Q: What does PBE give for La3FeAl2O9 [No. 164] (+5.4% shear strain between [1-100] and [11-20])?
A: The shearing stress is 5.766 GPa.

Task: estimate the optB88-vdW result for MoRu2Al [No. 225] (remark: without LO-TO splitting).
Answer: maximum zone-center phonon frequency (no LO-TO splitting) 299 1/cm

Q: What does PBE give for Cd3HgTe4 [Pm] (-1.5% uniaxial strain along [010]) (remark: doubtful: the gap is so narrow that the bands may be inverted)?
A: The directional harmonic mean hole mass ⟨1/mh*⟩⁻¹ is 0.071 m_0.

Q: What does PET-OMat-S (machine-learned potential) give for NbMnN [No. 109] (-1% biaxial strain in the (001) plane)?
A: The volume per atom is 12.6 Å³/atom.

Q: What does TPSS give for Au2In5 [No. 139] (at 8 GPa)?
A: The density of states N(E) averaged over approximately EF ± 0.2 eV is 0.407 states/eV per atom.

Task: estimate the revTPSS result for WC-type NbN [P-6m2].
Answer: volume per atom 11.0 Å³/atom
Experimentally, it has a volume of 10.44 Å³/atom (diffraction).

Task: estimate the LDA (VWN) result for IrPtNiAl3 [P4mm].
Answer: density of states N(E) averaged over approximately EF ± 0.2 eV 0.312 states/eV per atom

Q: What does revTPSS give for hcp Nb [P63/mmc]?
A: The volume per atom is 18.5 Å³/atom.
In the lab, Nb (Im-3m) shows a volume of 18.07 Å³/atom (diffraction).

Task: estimate the PBE result for Co2CuAl3 [No. 12] (-1.2% biaxial strain in the (001) plane).
Answer: magnetization M 0.17 μB/atom

Task: estimate the HSE06@PBE result for Na2Zn3Te4 [No. 215] (+0.5% biaxial strain in the (111) plane).
Answer: theoretical band gap 1.85 eV

Q: What does PBE give for LaLuAl2O6 [Pmma] (-3.6% biaxial strain in the (010) plane)?
A: The largest Lu–ligand distance in the first coordination shell is 2.311 Å and the strain component in the direction normal to (010) is 2.065 %.

Task: estimate the PBE result for In4PN3 [P-43m] (remark: doubtful).
Answer: empirically estimated Vickers hardness 5.357 GPa, speed of sound (longitudinal, polycrystalline) 4.925 km s⁻¹, polycrystalline transverse sound velocity 2.430 km s⁻¹ and θD from elastic constants 307.7 K

Task: estimate the PET-OMat-S (machine-learned potential) result for Sn3Si5 [Cmm2].
Answer: volume per atom 25.7 Å³/atom

Task: estimate the PBEsol result for YLu2ScO6 [No. 146] (+1% biaxial strain in the (11-20) plane).
Answer: volume per atom 14.2 Å³/atom

Task: estimate the PBE result for Tl2CdSnTe4 [No. 121].
Answer: lowest zone-center optical phonon frequency (negative if imaginary) 18.39 1/cm

Task: estimate the MACE-MPA-0 (machine-learned potential) result for VZr2CN2 [No. 107].
Answer: formation energy per atom -1.17 eV/atom

Task: estimate the vdW-DF-cx result for LiAlBiNbO6 [Pm].
Answer: volume per atom 11.9 Å³/atom

Task: estimate the PET-OMAD-S (machine-learned potential) result for GaAlAsSb [P3m1].
Answer: volume per atom 25.6 Å³/atom

Task: estimate the LDA result for MnCo3 [No. 221] (on the lattice of MnZn3).
Answer: magnetization M 1.60 μB/atom
In the lab, unstrained Co0.75Mn0.25 (alloy, Fm-3m) shows a saturation moment per atom of 0.5 μB (magnetisation).

Task: estimate the EAM (force field) result for Fe3CoNi8 [Pmmm].
Answer: K0 159 GPa

Task: estimate the r2SCAN result for Al3As2Sb [No. 119].
Answer: theoretical band gap 1.49 eV

Q: What does HSE06@PBE give for ordered GeS0.25Se0.75 [No. 6] (-2.4% biaxial strain in the (001) plane, other dimensions held)?
A: The theoretical smallest valence-to-conduction band gap at the same k-point is 1.159 eV.

Q: What does AM05 give for AlNbO4 [No. 30]?
A: The theoretical band gap is 3.00 eV.

Task: estimate the HSE06@PBE result for MgCdSn2O6 [R3].
Answer: theoretical band gap 3.38 eV